First-principles data

r2SCAN gives YCuOSe (P4/nmm) (under 7.5 GPa pressure) a V/N of 15.2 A^3/atom.

In experiments on Sr2PbO4 (Pbam), the volume is 15.47 Å³/atom (diffraction). r2SCAN predicts that Sr$_2$PbO$_4$ (strontium orthoplumbate) (P2$_1$/m) has a V/N of 18.7 A^3/atom.

In the lab, unstrained Mg2Si (Fm-3m) shows a volume of 21.22 Å³/atom (diffraction). PBEsol predicts that cubic magnesium silicide (biaxially strained by -2% in the (111) plane) has a V/N of 20.4 A^3/atom.

HSE12s predicts that ordered Li$_3$As$_{0.5}$Sb$_{0.5}$ (P-6m2) has a V/N of 17.6 A^3/atom.

PET-OMAD-S (machine-learned potential) predicts that In$_3$Ga$_2$Al$_2$N$_7$ (I-4m2) has a V/N of 12.7 A^3/atom.

LDA gives ZrWS$_2$Te$_2$ (P3m1) a V/N of 22.3 A^3/atom.

PET-MAD-S 1.6 (machine-learned potential) gives In$_4$GaP$_4$As (Imm2) a V/N of 25.1 A^3/atom.

HSEsol predicts that HfCu$_2$ (P6/mmm) has a V/N of 14.7 A^3/atom.

r²SCAN+SOC gives BaMgCu$_2$Al$_2$ (P-3m1) a V/N of 21.6 A^3/atom.

r2SCAN predicts that Au2HgSiS3Te (Cm) (+0.75% biaxial strain in the (001) plane) has a V/N of 25.5 A^3/atom.

PBEsol predicts that Ga3AsSb2 (P-4m2) has a V/N of 26.5 A^3/atom.

LDA gives WRe$_2$S$_5$Te (P3m1) a V/N of 17.9 A^3/atom.

BEEF-vdW predicts that PtSeTe (P-3m1) (uniaxial [1-100] strain of -1.5%) has a V/N of 24.3 A^3/atom.

PBEsol predicts that Cs$_2$HOCl (P2$_1$/m) has a V/N of 27.4 A^3/atom.

optB88-vdW gives Rb$_2$TiBr$_4$Cl$_2$ (I4/mmm) a V/N of 30.3 A^3/atom.

As measured, unstrained TiC (Fm-3m) has a volume of 10.13 Å³/atom (diffraction). PBEsol gives B1 titanium carbide (uniaxial [111] strain of +1%) a V/N of 9.9 A^3/atom.